DFT results

[LDA] Ba4Sr2ZrO8 (space group I4/mmm): mean electronic relative permittivity = 3.901, long-wavelength refractive index (mean over directions) = 1.975, birefringence (extraordinary less ordinary index) = 0.004
[PET-MAD-S 1.6 (machine-learned potential)] Al5C3N (space group P63mc), -3% biaxial strain in the (10-10) plane: volume = 10.8 Å³ per atom; vs experimental value: unstrained Al5C3N (P63mc): volume = 11.22 Å³/atom (diffraction)
[MACE-MPA-0+D3(BJ) (machine-learned potential)] CsAuSe₂O₈ (space group P1̄): lowest optical phonon at the zone centre (negative if imaginary) = 36.77 cm⁻¹
[MS-B86bl] ordered Hg₀.₅Zn₀.₅Se₀.₂₅S₀.₇₅ (space group C2): calculated band gap = 0.68 eV